First-principles data

r2SCAN meta-GGA predicts that tetragonal In3NaP2Te2 (P-4m2) ((001) plane strained biaxially by -2%) has a wavenumber of the lowest-lying optical phonon at the Brillouin zone centre (negative if imaginary) of 22.75 cm^-1.
r2SCAN+rVV10 gives orthorhombic TiNb3CN2 (Immm) a volume per atom of 12 Å³/atom.
SCAN+rVV10 gives monoclinic La2C2N4ClF (Pm) a volume per atom of 15 Å³/atom.
SOGGA predicts that orthorhombic ZnNiGe (Imma) has an electronic density of states near the Fermi level (within about 0.2 eV) of 0.526 states/eV per atom.
r2SCAN meta-GGA predicts that monoclinic CdZnMg4Se6 (C2/m) has an incompressibility of 69 GPa.
TM gives cubic IrMnTe (F-43m) a magnetic moment per atom of 1.3 μB/atom.
DFT (PBEsol) predicts that Fe6ZnGe (P4/mmm) has a volume per atom of 12 Å³/atom.
DFT (PBEsol) predicts that monoclinic Pb2Li2S3 (C2/m) has a calculated direct gap Eg,dir of 1.009 eV.
r2SCAN meta-GGA gives cubic TiTlAu3S4 (P-43m) a calculated density of 7.201 g/cm^3, an average nearest-neighbor distance of 2.452 angstrom, a length of lattice vector a of 6.073 angstrom and an average distance d_avg from Au to the 4 nearest atoms of 2.538 angstrom.
r2SCAN meta-GGA gives orthorhombic NbTaB4 (Pmma) (superlattice period 2 + 2) an electron-phonon mass enhancement parameter λ of 0.911 and an electron MFP at 300 K of 5.964 nm.
DFT (PBEsol) predicts that monoclinic AgNaF2 (P21/m) (+1% [100] uniaxial strain) has a volume per atom of 13 Å³/atom.
HSE06 hybrid DFT gives In5P3As2 (Imm2) a calculated direct gap Eg,dir of 0.964 eV. In experiments on In5P3As2 (alloy, F-43m), the band gap is 0.93 eV (film, 4 K, photoluminescence).
r2SCAN meta-GGA gives rhombohedral LuBa2SbO6 (R-3m) (constrained to the Ba2LuBiO6 lattice) an average nearest-neighbor distance of 2.242 angstrom and an average nearest-neighbor distance at the 6-coordinate Sb site of 2.024 angstrom.
DFT (PBEsol) gives orthorhombic CoZrMg (Cmcm) an electronic density of states near the Fermi level (within about 0.2 eV) of 0.701 states/eV per atom, a Hill shear modulus of 36.12 GPa, an isotropic Young's modulus in the Voigt–Reuss–Hill (VRH) scheme of 93.36 GPa, a ν_VRH of 0.292, a longitudinal acoustic velocity (polycrystalline average) of 4.793 km/s and a polycrystalline transverse sound velocity of 2.597 km/s.
optB86b-vdW gives rhombohedral HfSi3CGe3 (R3m) an electronic density of states near the Fermi level (within about 0.2 eV) of 0.113 states/eV per atom.
r2SCANh gives orthorhombic Al4GaN5 (Imm2) (-0.5% [100] uniaxial strain) a calculated band gap Eg of 4.4 eV.
r2SCAN meta-GGA predicts that tetragonal Rh4Ti (I4/m) has a room-temperature resistivity of 26 μΩ·cm.
r2SCAN meta-GGA gives cubic HfAg3KSe4 (P-43m) a calculated density of 5.228 g/cm^3, an average nearest-neighbor distance of 2.649 angstrom, a length of lattice vector a of 6.481 angstrom and an average nearest-neighbor distance at the 4-coordinate Hf site of 2.514 angstrom.
r2SCAN+SOC predicts that tetragonal RhW4 (I4/mmm) has an electronic density of states near the Fermi level (within about 0.2 eV) of 1.220 states/eV per atom.
r2SCANh predicts that lithium niobite (NbLiO2) (-1% [11-20] uniaxial strain) has a calculated direct gap Eg,dir of 2.318 eV.
r2SCAN meta-GGA predicts that TaW2NbP4 (P-6m2) (remark: doubtful) has a c-axis resistivity due to electron-phonon scattering at 300 K of 13.03 μΩ·cm.
r2SCAN meta-GGA gives W3Te4 (P63/m) (-3% uniaxial strain along [1-100]) an electronic density of states near the Fermi level (within about 0.4 eV) of 0.556 states/eV per atom, an E(ε) − E(0) of 5.764 meV/atom and a uniaxial tensile stress (negative in compression) of -2.598 GPa.
r2SCAN meta-GGA predicts that orthorhombic TaNa3Se2S2 (Fmm2) (remark: doubtful) has a direction-averaged hole mass mh (harmonic mean) of 8.565 mₑ.
DFT (PBEsol) gives monoclinic CuAuRb2Se2 (C2/m) (+1% [001] uniaxial strain) a static dielectric constant of 9.
HSE06+D3(BJ) predicts that rhombohedral Ge4SF6 (R3) (at 1.5 GPa) has a volume per atom of 16 Å³/atom.
PET-OMat-S (machine-learned potential) gives orthorhombic PbRb2As2 (Ibam) a Debye temperature ΘD from the average sound velocity of 97.52 K.
DFT (PBEsol) predicts that cubic RuMoNbZr (F-43m) (remark: without LO-TO splitting) has a highest phonon wavenumber at q = 0 (without LO–TO splitting) of 225 cm^-1.
DFT (PBEsol) predicts that KYIn2I5Cl (P1) has a volume per atom of 42 Å³/atom.
r2SCAN meta-GGA predicts that orthorhombic Co3Nb (Fmmm) has a length of lattice vector a of 5.103 angstrom, a b-axis length of 5.104 angstrom, a cell length c of 7.473 angstrom, a calculated density of 9.203 g/cm^3, an average nearest-neighbor distance of 2.552 angstrom and an average distance d_avg from Co to the 12 nearest atoms of 2.582 angstrom.
r2SCAN meta-GGA predicts that tetragonal GaB2N2P (I-4m2) (-1.5% equibiaxial strain in (110), other strain components zero) has an E(ε) − E(0) of 7.783 meV/atom and a mean biaxial stress (tension positive) of -8.508 GPa.
r2SCAN-L predicts that Ca2GaSi (Amm2) has a ΔEf of -0.6 eV/atom.
HSE06 hybrid DFT gives monoclinic Hg3MgS2Te2 (Pm) ((001) plane strained biaxially by +0.8%) a calculated direct gap Eg,dir of 0.464 eV.